DFT results

Crystal	Symmetry	System	Functional	Remark	Result	experimental value
ruthenium cobalt nickel silicide (RuCo2Ni2Si10)	No. 160	uniaxial strain ε = -3% along [1-100]	DFT (PBEsol)	-	lattice parameter a 3.710 Å; lattice constant c 47.88 Å; mass per unit volume 5.271 g cm⁻³; avg. NN distance r_NN 2.290 Å; minimum distance from Co to its nearest neighbors 2.262 Å; distance from cobalt to the furthest atom in its first coordination sphere 2.334 Å	-
PbSnSSe	No. 25	+1.2% shear deformation between [100] and [010]	DFT (PBEsol)	doubtful	calculated band-gap energy 0.00 eV	-
lithium tantalum niobium oxide (Li2TaNbO6)	No. 146	biaxial ε_∥ = +1.6%, (0001) plane	LAK	-	m_h* (harmonic average over directions) 2.145 m_e; strain-induced change in total energy 3.054 meV atom⁻¹; half-trace of the in-plane stress tensor (compression negative) 3.451 GPa	-
PtNi3Ge4	P4/mmm	-	DFT (PBE)	-	D(E) averaged from about 0.2 eV below to about 0.2 eV above E_F 0.531 states/eV per atom	-
Zr-Nb compound ZrNb	No. 11	-	PET-OMat-S (machine-learned potential)	-	formation energy from the elements 0.07 eV atom⁻¹	-
sodium cobalt bismuth oxide (NaCo4BiO7)	No. 36	-	PBE+U	-	net spin moment 0.01 Bohr magnetons per atom	-
Ru2Rh	C2/c	-	PET-MAD-S 1.6 (machine-learned potential)	-	formation energy from the elements 0.01 eV atom⁻¹	-
SiGe2C	P3m1	-	vdW-DF	doubtful: it relaxed to a cell whose proportions differ from the given one's by over 8%	formation energy from the elements 0.71 eV atom⁻¹	-
Sc2Ge2Te5	No. 164	biaxial ε_∥ = +4.5%, (0001) plane	vdW-DF-C09	-	calculated minimum direct energy gap 0.555 eV	-
tetragonal strontium tin oxide	-	-	DFT (r2SCAN)	doubtful: it includes the strain energy of another functional's geometry	ΔE relative to Pnma 5.55 meV atom⁻¹	-
lanthanum lutetium tantalum oxide (LaLuTa2O8)	No. 5	biaxial ε_∥ = -1.2%, (100) plane	DFT (PBEsol)	-	effective mass of electrons 1.42 m_e	-
ZnSiBi2	No. 156	-	DFT (PBE)	-	D(E) averaged from about 0.2 eV below to about 0.2 eV above E_F 0.336 states/eV per atom; avg. Fermi velocity v_F 4.026 10⁵ m/s	-
Fe-Co-Ni compound Fe2Co3Ni3	No. 26	+1.8% shear deformation between [001] and [010]	DFT (PBEsol)	-	D(E) averaged from about 0.4 eV below to about 0.4 eV above E_F 0.922 states/eV per atom; spin polarization P close to the Fermi level -42.58 %; largest single-site spin moment (m_max) 2.650 μ_B; strain-induced change in total energy 0.663 meV atom⁻¹; shear stress component 1.091 GPa	-
Mn-Cu compound MnCu5	No. 10	uniaxial strain ε = +2.25% along [001]	DFT (PBE)	-	V/N 12.5 Å^3/atom	-
ZnO	P42/mnm	-	GW (G0W0 from PBE)	-	calculated minimum direct energy gap 1.679 eV	ZnO (P63mc): band gap = 3.37 eV (powder, 10 K, photoluminescence)
ordered In0.75Ga0.25Se	No. 156	-	HSE06@PBE	-	calculated band-gap energy 0.95 eV	-
titanium cobalt nickel silicide (TiCoNiSi6)	No. 156	uniaxial strain ε = +2% along [1-100]	AM05	-	strain-induced change in total energy 2.233 meV atom⁻¹; stress along the uniaxial loading direction (positive for tension) 2.858 GPa	-
TiGeSiO6	No. 3	uniaxial strain ε = -1.2% along [001]	DFT (PBEsol)	-	m_h* (harmonic average over directions) 2.450 m_e; strain-induced change in total energy 0.605 meV atom⁻¹; stress along the uniaxial loading direction (positive for tension) -0.864 GPa	-
ordered Sn0.25Si0.75	No. 166	-	DFT-LDA	-	V/N 22.7 Å^3/atom	-
ordered W0.75Mo0.25Se2	No. 187	+3% axial strain along [11-20] at fixed cross-section	r2SCAN+rVV10	-	m_h* (harmonic average over directions) 0.839 m_e	-
Pd3Co3GeSi2	No. 174	-	DFT (PBEsol)	-	mass per unit volume 9.142 g cm⁻³; avg. NN distance r_NN 2.358 Å; lattice parameter a 6.042 Å; lattice constant c 3.590 Å; average Co-site bond length (4 nearest neighbors) 2.327 Å	-
BiSbI6	-	sheet, -0.8% biaxial strain in its plane	SevenNet-l3i5+D3(BJ) (machine-learned potential)	-	strain-induced change in total energy 0.490 meV atom⁻¹; average in-plane stress σ_2D (+ tensile, − compressive) -0.167 N/m	-
ordered Bi2S1.5Te1.5	No. 71	-	MACE-MPA-0 (machine-learned potential)	-	formation energy from the elements -0.04 eV atom⁻¹	-
titanium(IV) oxide (TiO2)	No. 137	-	GW (G0W0 from PBE)	-	calculated minimum direct energy gap 3.865 eV	TiO2 (anatase, I41/amd): smallest direct gap = 3.98 eV (experiment quoted from earlier work)